compound & symmetry & case & theory & remark & result & observed \\
\hline
Ta3NbC4 & P3m1 & on the lattice of Ta3NbN4 & r²SCAN & - & density of states within about 0.2 eV of the Fermi level 0.637 states/eV per atom & - \\
lithium bismuth lead oxide (LiBiPb$_2$O$_6$) & P4/mmm, #123 & - & SevenNet-0 (machine-learned potential) & - & volume 15.4 Å³/atom & - \\
alpha-HgI$_2$ & P4$_2$/nmc, #137 & (001) plane strained biaxially by -2.4% & PBE+D3(BJ) & - & calculated smallest direct gap 1.104 eV & unstrained HgI2 (tetragonal, P42/nmc): band gap = 2.13 eV (300 K, direct) \\
HfO$_8$SiZr$_2$ & I$\bar{4}$, #82 & pressurized to 15 GPa & PET-OMAD-S (machine-learned potential) & - & volume 9.9 Å³/atom & - \\
intermetallic MgNb$_3$ & Fm$\bar{3}$m, #225 & - & GGA-PBE & doubtful: it includes the strain energy of another functional's geometry & formation energy 0.29 eV/atom & - \\
ordered Sc$_{0.5}$In$_{0.5}$N & R$\bar{3}$m, #166 & +0.75% [0001] uniaxial strain & PET-MAD-S 1.6 (machine-learned potential) & - & energy relative to the unstrained cell 0.691 meV/atom; uniaxial stress, positive in tension 2.505 GPa & - \\
cobalt chloride (CoCl$_2$) & - & two-dimensional (2D) nanosheet & GGA-PBE & - & ionization potential 6.30 eV & - \\
Cs2ClBr & P4/mmm & +3.6% biaxial strain in the (001) plane & DFT-LDA & - & calculated smallest direct gap 4.522 eV & - \\
Al$_3$As$_2$P & P3m1, #156 & - & WC & - & bulk modulus 77 GPa & - \\
copper magnesium tin sulfide (Cu$_2$MgSnS$_4$) & P$\bar{3}$m1, #164 & pressurized to 6 GPa & GGA-PBE & - & lattice constant a 3.677 Å; lattice constant c 14.03 Å; density 4.028 g/cm³; mean distance to the nearest neighbour 2.202 Å; shortest distance from Sn to its first shell of neighbours 2.597 Å; longest distance from Sn to its first shell of neighbours 2.597 Å & - \\
NiAs-type SnCu & P63/mmc & +1% uniaxial strain along [0001] & r²SCAN & - & volume 18.7 Å³/atom & unstrained SnCu (P63/mmc): volume = 19.33 Å³/atom (diffraction) \\
CN$_5$V$_5$Zr & P3m1, #156 & (0001) plane strained biaxially by -1% & GGA-PBE & - & density of states within about 0.4 eV of the Fermi level 0.442 states/eV per atom & - \\
skutterudite Os$_4$P$_{12}$Y & - & - & SCAN & doubtful: it includes the strain energy of another functional's geometry & formation energy -0.66 eV/atom & - \\
CuRhO2 & R-3m & at 6 GPa & GGA-PBE & - & lattice constant a 2.865 Å; density 7.692 g/cm³; mean distance to the nearest neighbour 1.925 Å; mean distance from the Rh site to its 2 nearest neighbours 1.903 Å & CuRhO2 (R-3m) at ambient pressure: a = 3.08, c = 17.09 Å \\
LaTiNO2 & Pmma & - & DFT-LDA & - & hole mass (harmonic mean over directions) 0.392 m_e & - \\
hafnium tantalum niobium nitride (HfTaNb$_2$N$_4$) & P2/m, #10 & - & GGA-PBEsol & - & density of states within about 0.2 eV of the Fermi level 0.392 states/eV per atom & - \\
lithium tantalum sulfide (LiTa$_2$S$_4$) & - & two-dimensional (2D) nanosheet & GGA-PBE & - & work function 5.79 eV & - \\
lead tin titanium oxide (Pb$_2$SnTiO$_6$) & P4/mmm, #123 & - & PBEsol0 & - & calculated band gap 3.72 eV & - \\
GeO$_6$Si$_2$ & C2, #5 & ε$_{biax}$ = +3% in the (001) plane, all other strains zero & GGA-PBEsol & doubtful & hole mass (harmonic mean over directions) 3.302 m_e & - \\
lanthanum yttrium lutetium oxide (La$_2$YLuO$_6$) & P3m1, #156 & pressurized to 1.5 GPa & revTPSS & - & calculated band gap 3.54 eV & - \\
otavite (CCdO$_3$) & - & - & GGA-PBE & - & density 4.745 g/cm³; mean distance to the nearest neighbour 1.507 Å; lattice constant a 5.013 Å; lattice constant c 16.63 Å; mean distance from the Cd site to its 6 nearest neighbours 2.339 Å & density = 4.96 g/cm³ (otavite, calcite type, specific gravity), a = 4.92, c = 16.296 Å (X-ray powder diffraction) \\
titanium tantalum molybdenum silicide (Ti$_2$TaMoSi$_4$) & Pmm2, #25 & - & GGA-PBEsol & - & density of states within about 0.2 eV of the Fermi level 0.424 states/eV per atom & - \\
thallium magnesium zinc hydride (Tl$_2$MgZnH$_6$) & Fm$\bar{3}$m, #225 & ε$_{biax}$ = +2.4% in the (110) plane, all other strains zero & GGA-PBEsol & - & electron effective mass 0.26 m_e & - \\
Al6InN7 & R-3m & at 6 GPa & BLYP & - & electron effective mass 0.73 m_e & - \\